monoclinic potassium metaborate (C2/m, monoclinic) | DFT-PBEsol | calculated bandgap 5.00 eV
cubic ordered Sn₀.₈₇₅Si₀.₁₂₅ (P4̄3m, cubic) | MGGAC | calculated E_g^dir 0.743 eV
BaO2 (Immm) | DFT-PBEsol | highest Gamma-point phonon wavenumber of the calculated cell 880.2 cm^-1
hexagonal Ti₃FeIrGa₃ (P6̄, hexagonal) | BEEF-vdW | density of electronic states g(E) within roughly 0.4 eV on either side of the Fermi level 0.593 states/eV per atom | mixing enthalpy with respect to P6̄2m Ti₃Ir₂Ga₃ and P6̄2m Ti₃Fe₂Ga₃ -11.85 meV per atom
KNdTe2 (R-3m) | PBEsol+U | highest spin moment of any atom 3.023 μ_B
orthorhombic Zr₂CO (Pmma, orthorhombic) | DFT-r2SCAN | theoretical density 6.956 g/cc | average nearest-neighbour interatomic distance 2.292 Å | a-axis length 5.539 Å | b 3.255 Å | length of lattice vector c 5.573 Å | ⟨d⟩ from the O site to its 6 NNs 2.356 Å
monoclinic KTlPdClBr₃ (Pm, monoclinic) | DFT-PBEsol | ΔH_f -1.04 eV atom⁻¹
monoclinic HfZrSnS₆ (Cm, monoclinic) | rVV10 | ΔH_f -1.27 eV atom⁻¹
rhombohedral Mg₂Zn₃S₃Te₂ (R3m, rhombohedral), uniaxial [11̄00] strain of +2% | r2SCAN+rVV10 | calculated E_g^dir 1.021 eV
NaCl-type indium(III) arsenide, uniaxial [110] strain of -1.5% | OFR2 | volume per atom 22.4 Å³/atom; vs measured: unstrained InAs (F-43m): volume = 27.79 Å³/atom (diffraction)
monoclinic InNbS₄ (P2/c, monoclinic) | MACE-MPA-0+D3(BJ) (machine-learned potential) | shear modulus (VRH average) 28.26 GPa | Hill Young's modulus E_H 75.17 GPa | highest Gamma-point phonon wavenumber of the calculated cell 359.1 cm^-1 | Poisson's ratio from the Hill-averaged bulk and shear moduli 0.330 | polycrystalline P-wave velocity 4.973 km/s | transverse acoustic velocity v_T in polycrystalline form 2.504 km/s
orthorhombic ordered Sn₀.₁₂₅Ge₀.₆₂₅Si₀.₂₅ (Cmm2, orthorhombic), biaxial ε_∥ = +4.5%, (001) plane | DFT (LDA) | min. optical phonon freq. at Γ (imag. as negative) 74.55 cm^-1
ZrIn2Ga (I4/mmm), at 0.5 GPa | DFT-r2SCAN | volume change -0.531 %
Ba2ZrMnO6 (Fm-3m) | r2SCAN+rVV10 (remark: not the ground state) | highest spin moment of any atom 2.625 μ_B
tetragonal beryllia (P4₂/mnm, tetragonal), biaxial ε_∥ = +1%, (110) plane | DFT-r2SCAN | energy relative to the unstrained structure 1.965 meV per atom | average in-plane stress (σ_xx + σ_yy)/2 (tensile > 0) 4.804 GPa
tetragonal La₂O₂ClI (P4mm, tetragonal) | HISS+SOC | volume per atom 23.1 Å³/atom
tetragonal HfTaGa (P4/nmm, tetragonal) | DFT-PBEsol (remark: without LO-TO splitting) | top zone-centre optical mode 223 cm^-1
orthorhombic BaSrI₂Br₂ (Pmn2₁, orthorhombic) | rev-vdW-DF2 (remark: doubtful: it includes the strain energy of another functional's geometry) | mixing enthalpy with respect to Pnma BaIBr and Pnma SrIBr 5.315 meV per atom
NaLi2ScP2 (P-3m1) | PET-OMat-S+D3(BJ) (machine-learned potential) (remark: without LO-TO splitting) | top zone-centre optical mode 502 cm^-1
orthorhombic aluminium sulphide (Pbcn, orthorhombic) | DFT-r2SCAN | volume per atom 16.9 Å³/atom
rhombohedral BiFeO3 (R3c), -1.5% uniaxial strain along [0001], other dimensions held | mBJ | magnetization M 0.00 μB/atom; vs measured: BiFeO3 (perovskite): saturation moment per atom = 0.01 μB (in a saturating field, 5 K, weak ferromagnetism of canted antiferromagnet, epitaxial film, SQUID magnetometry)
monoclinic K₂YBiS₄ (P2/m, monoclinic) | r2SCAN+D3(BJ)-ATM | direction-averaged optical dielectric constant 5.471 | directionally averaged long-wavelength refractive index 2.339
orthorhombic Zr₂AuGa (Cmmm, orthorhombic) | r2SCAN+rVV10 | volume per atom 18.9 Å³/atom
NaCdAs (P-6m2) | PET-MAD-S 1.6 (machine-learned potential) | C44 0.82 GPa | Poisson's ratio from the Hill-averaged bulk and shear moduli 0.396